trigonal ZrSi$_3$C$_4$ [P3m1] by r2SCAN meta-GGA → average volume per atom 11.7 Å³/atom
W3Ag [P2/m], +1% biaxial strain in the (010) plane by EAM (force field) → average volume per atom 16.8 Å³/atom
orthorhombic Ag$_6$AlSb [Pmm2], +2% uniaxial strain along [010] by PET-OMAD-S (machine-learned potential) → average volume per atom 17.5 Å³/atom
AgCl [P63mc] by DFT (PBE) → average volume per atom 28.5 Å³/atom [experiment: AgCl (Fm-3m): volume 21.33 Å³/atom (diffraction)]